Computed values

Within LDA, ScInAl2N4 (R-3m) (-1.2% biaxial strain in the (0001) plane) is found to have a computed lowest direct bandgap of 2.162 eV.

Within HSE06, orthorhombic Zn5Se3Te2 (Imm2, orthorhombic) is found to have a computed lowest direct bandgap of 1.969 eV and a hole eff. mass (directional harmonic avg.) of 0.281 m₀.

Hg2Zn4S5Se (R3m) was studied in LDA, where its computed lowest direct bandgap equals 0.360 eV.

tetragonal Cu2TlAlSe4 (I-42m, tetragonal) was studied in HSE06, where its computed lowest direct bandgap equals 0.546 eV and its hole eff. mass (directional harmonic avg.) equals 0.237 m₀.

KLi4CuO2Se (P4/mmm) was studied in evGW0@r2SCAN, where its computed lowest direct bandgap equals 4.184 eV.

Within evGW0@r2SCAN, rhombohedral KInC2O6 (R-3, rhombohedral) (+1.6% biaxial strain in the (0001) plane) is found to have a computed lowest direct bandgap of 7.431 eV.

Within LDA+U, orthorhombic LiHfNO (Pmmn, orthorhombic) is found to have a computed lowest direct bandgap of 1.844 eV.

orthorhombic Ta2O5 (Pmmn, orthorhombic) (+3% uniaxial strain along [010]) was studied in MN15, where its computed lowest direct bandgap equals 6.000 eV. Experiment gives unstrained Ta2O5 (Amm2) a band gap of 4.0 eV (powder, diffuse reflectance).

trigonal MgZn3Se2Te2 (P3m1, trigonal) (at 8 GPa) was studied in r2SCAN0, where its computed lowest direct bandgap equals 2.990 eV.

Within GLLB-SC, 10H-SiC (P3m1, trigonal) (+1% uniaxial strain along [0001], other dimensions held) is found to have a computed lowest direct bandgap of 4.412 eV. Measurements on unstrained SiC (cubic, F-43m) find a smallest direct gap of 6.0 eV (300 K).

Ba3As2P4N8O6 (P-1) was studied in r2SCANh, where its computed lowest direct bandgap equals 5.223 eV.

orthorhombic YGaAl3N5 (Imm2, orthorhombic) (+1.5% biaxial strain in the (100) plane, other dimensions held) was studied in HSE06, where its computed lowest direct bandgap equals 3.216 eV.

Within DD-PBE0, rhombohedral InAlPAs (R3m, rhombohedral) (+3% biaxial strain in the (0001) plane) is found to have a computed lowest direct bandgap of 1.311 eV.

Within B3LYP, SnCd4Se5 (I-4) (+3% biaxial strain in the (001) plane, other dimensions held) is found to have a computed lowest direct bandgap of 2.416 eV.

Within mBEEF, B2NP (P-4m2) (-3% biaxial strain in the (110) plane) is found to have a computed lowest direct bandgap of 1.332 eV.

delafossite CuAlO2 (R-3m, rhombohedral) (-0.8% uniaxial strain along [11-20]) was studied in TASK, where its computed lowest direct bandgap equals 3.309 eV.

rhombohedral Al4TeSeS2 (R3m, rhombohedral) (at 4 GPa) was studied in rVV10, where its computed lowest direct bandgap equals 1.065 eV.

SrZnO2 (P3121) was studied in optB86b-vdW, where its computed lowest direct bandgap equals 2.281 eV. In experiments on SrZnO2 (Pnma), the band gap is 3.95 eV (nanostructure, optical absorption edge).

Within mBJ, MgCdZn2Se2S2 (C2) is found to have a computed lowest direct bandgap of 3.103 eV.

Within CAM-B3LYP, rhombohedral AlBAs2 (R3m, rhombohedral) (-3% uniaxial strain along [1-100]) is found to have a computed lowest direct bandgap of 4.428 eV, a strain-induced change in total energy of 10.44 meV atom⁻¹ and a uniaxial stress (+ tensile, − compressive) of -5.438 GPa.

Within HSE06, monoclinic Bi2Si2O7 (C2/m, monoclinic) is found to have a computed lowest direct bandgap of 3.540 eV.

hexagonal Na2TiF6 (P-62m, hexagonal) (on the lattice of Na2ZrF6) was studied in HSE03, where its computed lowest direct bandgap equals 5.644 eV.

rhombohedral BaNiF6 (R-3m, rhombohedral) (+2% uniaxial strain along [1-100]) was studied in r2SCAN0, where its computed lowest direct bandgap equals 4.936 eV.

tetragonal CsKCd2As2 (P4mm, tetragonal) was studied in HSEsol, where its computed lowest direct bandgap equals 0.765 eV.